Formula	Space group	Case	Theory	Remark	Average electron effective mass [m0]	experiment
trigonal PbLiRbF$_{6}$	P312, trigonal	fixed RbLiGeF$_{6}$ cell	HSE	-	0.98	-
tetragonal strontium hafnium sulfide (SrHfS$_{3}$)	I4/mcm, tetragonal	-	MS0	-	0.38	-
rhombohedral Al$_{5}$Ga$_{2}$P$_{7}$	R3m, rhombohedral	-1% axial strain in the [11$\bar{2}$0] direction	r²SCAN	doubtful	0.35	-
cubic cadmium selenide	F$\bar{4}$3m, cubic	uniaxial strain ∥ [111]: +2.25%, transverse dimensions constant	HSE	-	0.11	CdSe (F-43m): electron mass = 0.119 m_e (film, doped, 10.5 nm, 4.2 K, cyclotron resonance)
monoclinic LuSr$_{2}$AsO$_{6}$	C2/m, monoclinic	-	WC	-	0.38	-
tetragonal CH$_{4}$N$_{2}$Se	P4/nmm, tetragonal	at 1 gigapascals	rev-vdW-DF2	-	0.79	-
SrMg2O3	Immm	on the lattice of BaMg2O3	AM05	-	0.34	-
orthorhombic Hg$_{3}$BeSe$_{3}$Te	Amm2, orthorhombic	-	HSE	-	0.06	-
triclinic manganese(II) hexafluorotitanate (MnTiF$_{6}$)	P$\bar{1}$, triclinic	-	HSE	doubtful	3.68	-
monoclinic HgCa$_{2}$O$_{2}$Cl$_{2}$	C2/m, monoclinic	-	GGA-PBEsol	-	0.62	-
monoclinic PtZrS$_{4}$	P2/m, monoclinic	+2% (100) biaxial strain, out-of-plane dimension fixed	rev-vdW-DF2	-	0.45	-
orthorhombic YBa$_{4}$AsO$_{8}$	Cmmm, orthorhombic	-	MVS	-	0.55	-
cubic KTO (KTaO$_{3}$)	Pm$\bar{3}$m, cubic	(110) biaxial strain, ε = +1%	r2SCAN-L	-	0.43	unstrained KTaO3 (perovskite, Pm-3m): electron mass = 0.8 m_e (density-of-states, Seebeck coefficient)
C15H7Cl2N4O2	P21/c	-	LDA	-	1.08	-
tetragonal GaBiO$_{3}$	P4mm, tetragonal	-	r2SCAN+D3(BJ)	-	0.36	-
MgCN2	R-3m	-	LDA	-	0.92	-
CaBeAsH	P3m1	-	HSEsol	-	0.50	-
OsIn3	P42/mnm	-	r²SCAN	-	0.58	-
orthorhombic bismuth oxysulfide (Bi$_{2}$O$_{2}$S)	Pnnm, orthorhombic	(100) biaxial strain, ε = +0.5%	rSCAN	-	0.22	-
tetragonal barium chromate (BaCrO$_{4}$)	I4$_{1}$/a, tetragonal	at 5 gigapascals	LDA	-	3.32	-
TlRbSn2O3	R-3m	-	rSCAN	-	0.42	-
α-lead monoxide	-	+2% axial strain in the [100] direction	r2SCAN+rVV10	-	0.32	-
rhombohedral ZnBaGe$_{2}$O$_{6}$	R$\bar{3}$, rhombohedral	fixed SrZnGe$_{2}$O$_{6}$ cell	mTASK	-	0.44	-
tetragonal Al$_{2}$IrCoBe$_{8}$	P$\bar{4}$m2, tetragonal	-	GGA-PBEsol	doubtful	0.38	-
monoclinic C$_{9}$H$_{4}$IN$_{3}$S$_{2}$	P2$_{1}$/c, monoclinic	-	mTASK	-	6.54	-
trigonal Sn$_{2}$PbSrK$_{2}$O$_{7}$	P3, trigonal	-	WC	-	0.85	-
hexagonal cadmium sulphide (CdS)	P6$_{3}$mc, hexagonal	-	GGA-PBEsol	-	0.11	CdS (phase not stated): electron mass = 0.2 m_e (isotropic)
BaSrGeAs2	P21	+1.5% biaxial strain in the (001) plane	r²SCAN	-	0.54	-
RbNiO6I	P312	at 1.5 GPa	GGA-PBEsol	-	2.74	-
cubic SnIrMnHf	F$\bar{4}$3m, cubic	-	optB88-vdW+SOC	doubtful: the gap is so narrow that the bands may be inverted	1.46	-
trigonal Pb$_{2}$BaTe$_{3}$	P$\bar{3}$m1, trigonal	(0001) biaxial strain, ε = -1%	AM05	-	0.18	-
NiAs-type MgTe	P63/mmc	+0.5% uniaxial strain along [1-100]	HSE	-	0.27	-